Compound  Space group  Case  Theory  Remark  Result  experimental value
Al2 In5 Sb7  #119  -  GGA-PBEsol  -  formation energy -0.08 eV/atom  -
MgSiO3  Pbca  +3% shear strain between [010] and [001]  rVV10  -  calculated Eg 4.70 eV  unstrained MgSiO3 (enstatite, Pbca): band gap = 8.8 eV (300 K, normal-incidence specular reflectance)
Mn2 P1  #140  -  GGA-PBEsol  -  average volume per atom 10.6 Å³ per atom  Mn2 P1 (P-62m): volume = 12.26 Å³/atom (diffraction)
Co1 Ir3  #221  (001)-plane biaxial strain: +2.4%  r2SCAN+rVV10  -  mean density of states in a window of roughly ±0.2 eV centred on EF 1.445 states/eV per atom; mean Fermi speed 3.923 10⁵ m/s; ΔE vs. the undeformed cell 26.81 meV per atom; average in-plane stress (σxx + σyy)/2 (tensile > 0) 12.96 GPa  -
Ag3 S3 Ta1 Te1  #160  -  M08-HX  -  calculated direct gap Eg,dir 5.304 eV  -
As2 Ga6 In1 P5  #160  -  r²SCAN  -  average electron effective mass 0.14 m0  -
Ca2 F2 S1  #164  -  RPA@r2SCAN  -  formation energy -3.48 eV/atom  -
Ga1 In3 S4  #8  (100)-plane biaxial strain: -1%  TPSSh  -  calculated Eg 1.79 eV  -
Ag5 Cu3  #107  under uniaxial strain of -3% in the [100] direction, other dimensions fixed  GGA-PBEsol  -  mean density of states in a window of roughly ±0.2 eV centred on EF 0.249 states/eV per atom; ΔE vs. the undeformed cell 7.433 meV per atom; σ_uniaxial (tensile > 0) -5.677 GPa  -
HfMnC  P-62m  -2.4% biaxial strain in the (0001) plane  HSE06  -  calculated Eg 0.00 eV  -
Ag3PS4  Pmn21  +2.25% shear strain between [001] and [010]  GGA-PBEsol  -  average electron effective mass 0.20 m0  -
As1 Cl6 Cs1  #216  in the unit cell of CsVCl₆  r²SCAN  doubtful  hole conductivity effective mass (directional harmonic mean) 2.311 m0  -
Ag2ZnSnS2Te2  Fmm2  -  HSE06  -  calculated Eg 0.18 eV  -
Co1 Pt3  #221  -  PBEsol+SOC  -  calculated Eg 0.00 eV  -
Ag6 Ca1 Pb2  #123  -  MACE-MPA-0 (machine-learned potential)  -  G_Hill 12.03 GPa; Hill Young's modulus EH 33.16 GPa; elastic stiffness constant C11 52.77 GPa; elastic stiffness constant C12 44.66 GPa; elastic stiffness constant C13 41.92 GPa; elastic stiffness constant C33 48.76 GPa  -
Fe2 Ni3 Pt1  #166  -  GGA-PBEsol  -  net spin moment 1.24 μB per atom  -
Ga4Bi2SeS  I-4m2  -  GGA-PBEsol  -  average volume per atom 22.3 Å³ per atom  -
As1 Fe1 Ni5  #123  -  HSE06  -  calculated Eg 0.00 eV  -
Mn4 Mo5 Ti1  #123  -  r²SCAN  doubtful  net spin moment 0.48 μB per atom  -
Sc8In2AlGa  Imm2  -  r²SCAN  -  lattice constant a 4.944 Å; b lattice parameter 12.45 Å; c 8.559 Å; crystal density 4.324 g/cm^3; avg. NN distance rNN 2.911 Å; minimum first-shell coordination distance d_min of Al 2.895 Å  -
Hf3WS6Se2  C2/m  -  r2SCAN+rVV10  -  mean distance between the tungsten site and the 6 closest atoms 2.464 Å  -
Ir10 Ta1 Ti1  #47  -  r²SCAN  -  formation energy -0.48 eV/atom  -
As2 Ba2 Os1  #139  -  LDA  -  net spin moment 0.05 μB per atom  -
Mo1 Ru5  #65  -  r²SCAN  -  average volume per atom 13.9 Å³ per atom  -